SnGeO₃ (space group C2/m, no. 12), +1.5% biaxial strain in the (001) plane, other dimensions held
functional: vdW-DF-cx
mh* (harmonic average over directions): 0.506 mₑ

MnFeAs (space group P4/nmm, no. 129), +3% uniaxial strain along [110]
functional: PBE
net magnetic moment μ: 0.00 μB per atom

ZrTiNb4N6 (space group C2), -0.8% biaxial strain in the (001) plane
functional: PET-OMAD-S (machine-learned potential)
mean atomic volume: 10.5 Å3/atom

lead (space group Fm-3m, no. 225)
functional: PET-OMat-S (machine-learned potential)
mean atomic volume: 32.5 Å3/atom
experiment: volume 30.32 Å³/atom (diffraction)

Y₂Rh₂CoSn₅ (space group Cmc2₁, no. 36)
functional: PBE
mean atomic volume: 20.9 Å3/atom

CoGa₂Te₄ (space group P-42m, no. 111)
functional: PBE
mean atomic volume: 30.3 Å3/atom

Au₂HfS₃ (space group Cc, no. 9)
functional: HSE06@PBE
calculated lowest direct bandgap: 3.062 eV

TaMoSe₄ (space group P2/m, no. 10)
functional: LDA
DOS within ~0.2 eV of EF: 0.534 states/eV per atom

cadmium carbonate (space group R-3c, no. 167), on the lattice of MgCO3
functional: PBE
remark: without LO-TO splitting
highest phonon wavenumber at q = 0 (without LO–TO splitting): 1537 cm-1

AlB₅N₆ (space group Cm, no. 8), -1.2% biaxial strain in the (100) plane
functional: PBEsol
calculated electronic band gap: 4.35 eV

Cu₃Zn₃OS₅ (space group P3m1, no. 156), at 1 GPa
functional: r²SCAN+D3(BJ)
DOS within ~0.4 eV of EF: 0.212 states/eV per atom

GeSi₃O₈ (space group C2/m, no. 12), +1% biaxial strain in the (100) plane
functional: SevenNet-0+D3(BJ) (machine-learned potential)
strain-induced change in total energy: 2.655 meV per atom
average in-plane normal stress (+ tensile, − compressive): 5.139 GPa

CoNi₃ (space group R-3m, no. 166), -0.5% uniaxial strain along [0001]
functional: LDA
net magnetic moment μ: 0.83 μB per atom
experiment: unstrained Co0.25Ni0.75 (alloy, fcc, Fm-3m): saturation moment per atom 0.876 μB (298 K)

indium arsenide, +2.25% biaxial strain in the (110) plane, other dimensions held
functional: PBEsol+D3(BJ)-ATM
strain-induced change in total energy: 11.72 meV per atom
average in-plane normal stress (+ tensile, − compressive): 2.892 GPa

SnSi₂ (space group I4/mmm, no. 139), -2.25% biaxial strain in the (110) plane, other dimensions held
functional: PBEsol
DOS within ~0.2 eV of EF: 0.450 states/eV per atom
Fermi velocity averaged over the Fermi surface: 12.98 10⁵ m/s
average in-plane normal stress (+ tensile, − compressive): -4.250 GPa

SnWO₅ (space group Amm2, no. 38)
functional: SevenNet-0 (machine-learned potential)
mean atomic volume: 14.6 Å3/atom